1. PtPd4CoSi3 (Pm, #6), +2.25% shear strain between [001] and [010]: WC density of states N(E) averaged over approximately EF ± 0.2 eV 0.458 states/eV per atom, DOS spin polarization near EF -41.60 %, maximum local spin moment 0.883 μB
2. InAlSe3 (R32): DFT-PBE (remark: doubtful) Hill-averaged shear modulus GH 23.51 GPa, VRH Young's modulus 62.85 GPa, stiffness matrix element C11 103.2 GPa, stiffness matrix element C12 56.75 GPa, stiffness matrix element C13 38.83 GPa, stiffness matrix element C33 103.7 GPa
3. Cs2Se3 (Cmc21, #36): DFT-PBE atomic volume 41 Å³/atom; vs measured: volume 37.86 Å³/atom (diffraction)
4. In2SbBi (R3m), -1.6% biaxial strain in the (0001) plane: DFT-PBEsol atomic volume 36 Å³/atom